RPA@PBEsol gives intermetallic MoNiAl2 in P4/mmm, no. 123 (remark: doubtful: it includes the strain energy of another functional's geometry) a ΔE_f of -0.3 eV/atom.

BLYP predicts that the magnesium bismuth hafnium oxide MgBi2HfO6 in R3, no. 146 (remark: doubtful: it includes the strain energy of another functional's geometry) has a ΔE_f of -2.2 eV/atom.

r2SCAN+SOC predicts that intermetallic Ti4Ag in I4/mmm, no. 139 has a ΔE_f of 0.0 eV/atom.

BEEF-vdW predicts that Ga3PO7 in R3m, no. 160 has a ΔE_f of -2.0 eV/atom.

rev-vdW-DF2 gives the yttrium gold germanide Y3Au2Ge in P4/mmm, no. 123 (remark: doubtful: it includes the strain energy of another functional's geometry) a ΔE_f of -0.9 eV/atom.

PET-MAD-S 1.6 (machine-learned potential) predicts that In4NP2Bi in P3m1 has a ΔE_f of 0.0 eV/atom.

DFT-r2SCAN predicts that intermetallic ScPd2InGa2 in P-3m1, no. 164 has a ΔE_f of -0.7 eV/atom.

Measurements on Ag3Sn (Pmmn) find a formation enthalpy of -18.8 kJ/mol, or -0.0486 eV per atom (extrapolated from measurements at 327 to 427 K, at 298 K, by electromotive force measurements). DFT-r2SCAN gives orthorhombic Ag3Sn a ΔE_f of 0.0 eV/atom.

DFT-PBEsol gives the gallium tin oxide GaSnO3 in P-31m, no. 162 a ΔE_f of -1.6 eV/atom.

DFT-r2SCAN gives the barium rhodium cobalt phosphide BaRhCoP2 in I-4m2, no. 119 a ΔE_f of -0.9 eV/atom.

DFT-PBEsol gives ZnCd3Te3Se in R3m, no. 160 a ΔE_f of -0.4 eV/atom.

PET-MAD-S 1.6 (machine-learned potential) predicts that the strontium gallium aluminum telluride SrGaAlTe4 in P4/nbm, no. 125 has a ΔE_f of -1.0 eV/atom.

SevenNet-0 (machine-learned potential) gives intermetallic TiNi4Ga in Cmmm, no. 65 a ΔE_f of -0.3 eV/atom.

When TiNi3 (P63/mmc) is measured, the formation enthalpy is -138.8 kJ/mol, or -0.35964 eV/atom (298 K). DFT-PBEsol predicts that L12 TiNi3 has a ΔE_f of -0.5 eV/atom.

DFT (LDA) gives the strontium rhodium phosphide SrRh4P3 in P4/mmm, no. 123 a ΔE_f of -1.0 eV/atom.

DFT (LDA) gives Sc2Si4O11 in P-1 (remark: doubtful: it includes the strain energy of another functional's geometry) a ΔE_f of -3.3 eV/atom.

AM05 gives Al7PAs4Sb2 in R3m (remark: doubtful: it includes the strain energy of another functional's geometry) a ΔE_f of -0.3 eV/atom.

DFT-r2SCAN predicts that the tungsten tantalum carbide WTaC2 in Pmm2, no. 25 has a ΔE_f of -0.2 eV/atom.

PET-MAD-S 1.6 (machine-learned potential) predicts that the rubidium sodium indium iodide Rb2NaInI4 in P2/m, no. 10 has a ΔE_f of -1.5 eV/atom.

MS-PBEl predicts that the platinum nickel silicide PtNiSi2 in Pmn2_1, no. 31 (remark: doubtful: it includes the strain energy of another functional's geometry) has a ΔE_f of -0.6 eV/atom.

PET-MAD-S 1.6 (machine-learned potential) gives intermetallic Ba2CuPdSn6 in Amm2, no. 38 a ΔE_f of -0.6 eV/atom.

TM gives the cesium lithium magnesium sulfide CsLiMgS2 in I-4m2, no. 119 a ΔE_f of -1.5 eV/atom.

MACE-MPA-0 (machine-learned potential) predicts that MgScNO in Pmma, no. 51 has a ΔE_f of -2.2 eV/atom.

PET-OMAD-S (machine-learned potential) gives GaAlNP in Pmc2_1, no. 26 a ΔE_f of -0.6 eV/atom.